DFT results

vacancy-ordered double perovskite cesium hexachlorostannate(IV) | PET-OMat-S (machine-learned potential) | cell volume per atom 34.6 Å3/atom [observed: volume 30.77 Å³/atom (diffraction)]
Ti (Fm-3m) | DFT (LDA) | bulk modulus 121 GPa [observed: Ti (α, P63/mmc): bulk modulus 108.4 GPa]
In2GaAlO6 (R3) | HSE06@PBE | computed energy band gap 3.76 eV
monoclinic vanadyl trifluoride (P2_1/c), -1.5% biaxial strain in the (010) plane | PBE+D3(BJ) | maximum distance from V to its first-shell neighbors 1.875 Å | perpendicular strain ε⊥ along the (010) normal 1.053 %
wurtzite boron nitride | PET-OMat-S+D3(BJ) (machine-learned potential) | lowest zone-center optical phonon frequency (negative if imaginary) 460.2 1/cm
B2 LaMg (Pm-3m) | AM05 | cell volume per atom 30.2 Å3/atom [observed: volume 31.17 Å³/atom (diffraction)]
tetragonal BiAsS4 (I4_1/a) | HSE06@PBE | computed smallest valence-to-conduction band gap at the same k-point 1.176 eV
hexagonal Ni3Mn3AsP2 (P-6), -1.2% biaxial strain in the (0001) plane | SevenNet-0 (machine-learned potential) | elastic strain energy 2.693 meV per atom | mean biaxial stress (tension positive) -3.167 GPa
tetragonal niobium(IV) oxide (I4_1/a), +0.75% biaxial strain in the (001) plane | DFT-PBEsol | perpendicular strain ε⊥ along the (001) normal -0.644 %
HfNb2TiO8 (Cmm2), +1.5% uniaxial strain along [001] | DFT (LDA) | computed energy band gap 0.00 eV
tetragonal Fe2RhPd intermetallic (P4/mmm) | DFT-PBE (remark: not the ground state) | cell volume per atom 13.6 Å3/atom
orthorhombic yttrium orthoniobate (Cmmm), on the lattice of TiNbO4 | DFT-PBE | computed smallest valence-to-conduction band gap at the same k-point 2.661 eV [observed: unstrained YNbO4 (monoclinic fergusonite, C2/c): band gap 4.55 eV (powder, UV-vis diffuse reflectance)]
LaPt3B (P6/mmm) | DFT-r2SCAN | cell volume per atom 17.6 Å3/atom
3R graphite (carbon), started as C2/m | rev-vdW-DF2 | relative energy vs. the R-3m polymorph 0.00 meV per atom
monoclinic InGaAlSb3 (indium gallium aluminum antimonide) (Cm) | PBE+D3 (remark: without LO-TO splitting) | top zone-centre optical mode 305 1/cm
cubic SrSn3 intermetallic (Pm-3m) | DFT-r2SCAN | lowest zone-center optical phonon frequency (negative if imaginary) -65.60 1/cm
trigonal InGaAlAs3 (indium gallium aluminum arsenide) (P3m1) | SevenNet-0 (machine-learned potential) | cell volume per atom 25.6 Å3/atom
vacancy-ordered double perovskite caesium hexachloroplatinate (Fm-3m) | DFT-PBEsol (remark: without LO-TO splitting) | top zone-centre optical mode 334 1/cm [observed: highest zone-centre phonon 338.9 cm⁻¹ (low-temperature Raman)]
alpha-trilithium nitride, +1% biaxial strain in the (0001) plane, other dimensions held | PET-OMAD-S+D3(BJ) (machine-learned potential) (remark: without LO-TO splitting) | top zone-centre optical mode 758 1/cm
ScGe2SbS5, two-dimensional (2D) nanosheet, -2% biaxial strain in its plane | DFT-HSE06 (remark: doubtful) | electron affinity 5.38 eV
trigonal Hg2CdSTe2 (P3m1) | DFT-PBEsol | polycrystalline shear modulus in the Voigt-Reuss-Hill approximation 13.68 GPa | Young's modulus (Voigt–Reuss–Hill average) 37.29 GPa | c11 67.29 GPa | c12 35.08 GPa | c13 31.78 GPa | c33 75.69 GPa
monoclinic SnVSSe3 (Pm) | PBE+D3(BJ) | cell volume per atom 21.9 Å3/atom
orthorhombic AlIn2As2Sb (Imm2), -2% uniaxial strain along [001] | TASK | computed energy band gap 1.27 eV
L12 AuPd3 (Pm-3m) | EAM (force field) | lowest zone-center optical phonon frequency (negative if imaginary) 111.1 1/cm
orthorhombic HfTi3Si4 (hafnium titanium silicide) (Pmmm), +4.5% biaxial strain in the (010) plane | DFT-PBE | elastic strain energy 27.49 meV per atom | mean biaxial stress (tension positive) 5.108 GPa
RuPd2NiGe2 (P-4m2) | DFT-PBEsol | formation enthalpy -0.33 eV atom⁻¹
monoclinic In4S5Se (C2) | DFT (LDA) | distance from indium to the closest atom in its first coordination shell 2.522 Å | maximum distance from In to its first-shell neighbors 2.742 Å
LaNbO4 (P-4m2) | DFT-PBEsol | cell volume per atom 12.3 Å3/atom [observed: LaNbO4 (C2/c): volume 13.85 Å³/atom (diffraction)]
Ti2AlN3 (P-3m1), at 8 GPa | DFT-r2SCAN | cell volume per atom 8.9 Å3/atom
orthorhombic MnCoNi2 intermetallic (Pmmm) | MEAM (force field) | cell volume per atom 11.3 Å3/atom
orthorhombic Si3N2O3 (Cmc2_1), on the lattice of Ge3N2O3 | DFT-PBEsol | electron effective mass m* 0.47 m_0
cubic lithium hydride (Fm-3m) | DFT-PBE | computed smallest valence-to-conduction band gap at the same k-point 2.971 eV